formula, space group, system, functional, remark, result, experimental value
Ba2MgAu, R3m, "(11-20) surface, 4.7 Å film", SCAN+rVV10, doubtful: it includes the strain energy of another functional's geometry, surface energy 0.4 J/m2, -
Sr₂GeO₄, "P2₁/c, #14", -, rigid-ion Morse (force field), -, volume 16 Å³/atom, -
Cu₃Sn, "P6₃/mmc, #194", -, DFT-r2SCAN, -, volume 14 Å³/atom, "Cu3Sn (Cmcm): volume 14.29 Å³/atom (293 K, diffraction)"
Nb₂IrPd, "P4/mmm, #123", -, DFT-PBEsol, -, formation energy -0.5 eV/atom, -